CuTi2Sb3 [P-4m2] by r2SCAN meta-GGA => cell length a 3.790 angstrom, unit cell dimension c 8.253 angstrom [observed: a = 3.924, c = 8.645 Å (diffraction)]
In3GaSe4 [Pm] by HSE06@PBE => calculated band gap 1.06 eV
Ag4Zn [C2/m], (110) facet, 10.2 Å film by BLYP => electronic density of states near the Fermi level (within about 0.2 eV) 0.324 states/eV per atom
Nb3VTe8 [R-3m], nanosheet, 1 layer by rVV10 (remark: not the ground state) => work function φ 4.75 eV
Ba9Ge4O [C2/m] by DFT (PBEsol) (remark: doubtful: it relaxed to a cell whose proportions differ from the given one's by over 8%) => electronic density of states near the Fermi level (within about 0.4 eV) 0.480 states/eV per atom
Ga3Al2P4Sb [Cm] by DFT (PBEsol) => lowest zone-centre optic mode frequency (negative when imaginary) 58.09 cm⁻¹
CeRuSi3 [I4mm] by r²SCAN+SOC => electronic density of states near the Fermi level (within about 0.4 eV) 1.224 states/eV per atom
brownmillerite Sr2In2O5, point defect Al_In (6-fold site), 1 in 8 by r2SCAN meta-GGA => cell length a 16.02 angstrom, unit-cell parameter b 5.921 angstrom, unit cell dimension c 5.725 angstrom, mean dopant-site bond length (CN = 6) 1.981 angstrom, ΔV_atom/V_atom -3.328 %
GaAlSeS [P-3m1], nanosheet, 4 layers by DFT-LDA => cleavage energy 0.17 J/m^2
RbInPo [Cmcm], (001) facet, 8.3 Å film by MS0 (remark: doubtful: it includes the strain energy of another functional's geometry) => surface energy γ 0.29 J/m^2
La2RuSi [R3m], (11-20) facet, 4.2 Å film by HSE06 hybrid DFT (remark: doubtful: it includes the strain energy of another functional's geometry) => surface energy γ 0.95 J/m^2
CoSn4 [Ccce], (010) facet, 23.0 Å film by HSE06 hybrid DFT (remark: doubtful: it includes the strain energy of another functional's geometry) => surface energy γ 0.60 J/m^2
CaScBi2 [R-3m], (11-20) facet, 12.7 Å film by WC => calculated band gap 0.00 eV
Co3GaGe2 [P6/mmm] by PBEsol+DMFT => highest long-lived on-site d-electron moment in the paramagnetic (PM) phase 0.284 μ_B, max. d-shell μ_inst 1.392 μ_B
CsTlF2 [C2/m] by HSE06 hybrid DFT => closest atom–atom distance 2.364 angstrom
In5N3P2 [R3m], point defect V_N^{0} (site 1 of 3), 30-atom cell, from the pure elements by HSE06 hybrid DFT (remark: doubtful: it includes the strain energy of another functional's geometry) => ΔE_f 1.25 eV
Mg2AuIn [P4/mmm], point defect Cu_Mg, 1 in 16 by r²SCAN+SOC => substitutional energy 1.02 eV
ScZr2Al [P4/mmm] by HSE12 => B_0 89 GPa
InAl4P2As3 [Cm], (010) facet, 8.0 Å film by r2SCAN meta-GGA => calculated band gap 1.65 eV
Mg15Mn [P-6m2] by DFT (PBEsol) => electronic density of states near the Fermi level (within about 0.4 eV) 0.479 states/eV per atom, spin polarisation near the Fermi level -18.45 %, largest local magnetic moment (spin contribution) 3.876 μ_B
Ca2CoC2N2 [C2/c], point defect Mn_Co, 1 in 4 by HSE06 hybrid DFT (remark: doubtful: it includes the strain energy of another functional's geometry) => substitutional energy -0.30 eV
MnRuRhGe [F-43m] by DFT (PBEsol) => cell length a 5.960 angstrom, mass density 10.40 g/cm³, ⟨d_NN⟩ 2.581 angstrom, Ge–neighbour distance averaged over the 8 closest atoms 2.581 angstrom
PdCu4In [F-43m], Sn substituting for In, 1 in 4 by vdW-DF3-opt2 (remark: doubtful: it includes the strain energy of another functional's geometry) => substitutional energy 0.14 eV
BaAgSn [P4/nmm] by HSE06 hybrid DFT => electronic density of states near the Fermi level (within about 0.2 eV) 0.510 states/eV per atom